DFT results

## (1 1 0)-oriented Sr2RuNbO6 surface (space group I4/m, No. 87)
RPBE results
adsorption energy of atomic hydrogen at the GGA-RPBE level: -0.364 eV

## K3ScV2O8 (space group P-3m1, No. 164)
DFT-r2SCAN results
V/N: 15.2 Å³ per atom
experimental value: volume 15.36 Å³/atom (293 K, diffraction)

## (1 1 1)-oriented La2Pd4Ga3 surface (space group Cmce, No. 64)
DFT-r2SCAN results
E_surf: 1.11 J/m²

## ZrSi2O6 (space group C2/c, No. 15), start: r²SCAN
GW (G0W0 from r2SCAN) results
calculated band gap: 8.29 eV

## DyCoCd (space group Cmcm), (111) surface
DFT-r2SCAN results
E_surf: 1.20 J/m²

## LaCu2Al3 (space group P6/mmm, No. 191)
DFT-r2SCAN results
rms group velocity of electrons at the Fermi energy: 6.83 10⁵ m/s
plasma frequency along the a axis: 4.61 eV
ħω_p,b: 4.61 eV
c-axis plasma energy ħω_p: 4.16 eV

## MgZn3S4 (space group P-43m)
DD-r2SCANH with spin-orbit coupling results
calculated band gap: 4.29 eV
experimental value: Zn0.75Mg0.25S (alloy, P63mc): band gap 3.95 eV (film, 300 K, optical transmission)

## Ni8InSn8O3(BO3)15 (space group R3, No. 146)
r2SCAN+U results
density: 5.29 g/cm3
E_compound − E_competing phases: 38 meV per atom

## (1 0 0)-oriented HgCd3Te4 surface (space group P-43m, No. 215)
band alignment in G0W0 (on r2SCAN's bands) results
G0W0 ionization potential: 5.95 eV
EA (G0W0, most stable surface): 4.73 eV

## Rb2NaSmF6 (space group Fm-3m)
DFT-HSE06 results
remark: 4f levels left out
calculated band gap: 8.60 eV

## Nb2Fe3Co (space group P6_3/mmc, No. 194), element: Fe
DFT-r2SCAN results
⁵⁷Fe Δδ_IS (max − min over sites): 0.00 mm/s
iron-57 quadrupolar splitting (QS): 0.57 mm/s

## (1 0 1)-oriented AuPN2 surface (space group I-42d, No. 122)
DFT-r2SCAN results
remark: perhaps lowered by a distortion
E_surf: 0.58 J/m²

## Fe7In(PO4)8 (space group P1)
r2SCAN+U results
calculated smallest direct band-gap energy E_g,dir: 3.05 eV
calculated band gap with SOC: 3.05 eV

## CuPt-ordered InGaP2
the study of doping limits (r2SCAN, against HSE06's band edges) results
n-type pinning energy below the CBM: -0.52 eV
p-type doping limit above the VBM: -0.48 eV

## (0 1 0)-oriented BN surface (space group Fmm2, No. 42)
r2SCAN+rVV10 results
E_surf: 0.20 J/m²

## La2Si3O9 (space group P-1, No. 2)
r2SCAN+U ΔSCF, scaled to measurement results
est. first 4f-to-5d transition energy of Ce(III) in absorption: 3.55 eV

## Ca2PtN2 (space group Immm, No. 71)
r2SCAN+rVV10 results
net magnetic moment μ: 0.00 μB/atom

## HoCo2Si2 (space group I4/mmm, No. 139)
DFT-r2SCAN results
formation energy: -0.77 eV per atom

## ZrSn2Se4 (space group Pbam, No. 55)
r2SCAN+rVV10 results
formation energy: -0.91 eV per atom

## BaBiAs2 (space group C2/m, No. 12)
r2SCAN+rVV10 results
bulk modulus: 36 GPa

## Ag2HgSnSeS3 (space group Cm)
DFT-HSE06 results
V/N: 25.7 Å³ per atom

## MgGaAlTe4 (space group I-4, No. 82)
DFT-r2SCAN results
formation energy: -0.66 eV per atom

## MgBeS2 (space group I-42d, No. 122)
the study of doping limits (r2SCAN, against HSE06's band edges) results
n-type pinning energy below the CBM: 0.17 eV
p-type doping limit above the VBM: 0.23 eV
larger of the doping-limit offsets E_C − E_lim(n) and E_lim(p) − E_V: 0.23 eV

## Pr2Ni2Au (space group Cmmm, No. 65)
DFT-r2SCAN results
formation energy: -0.49 eV per atom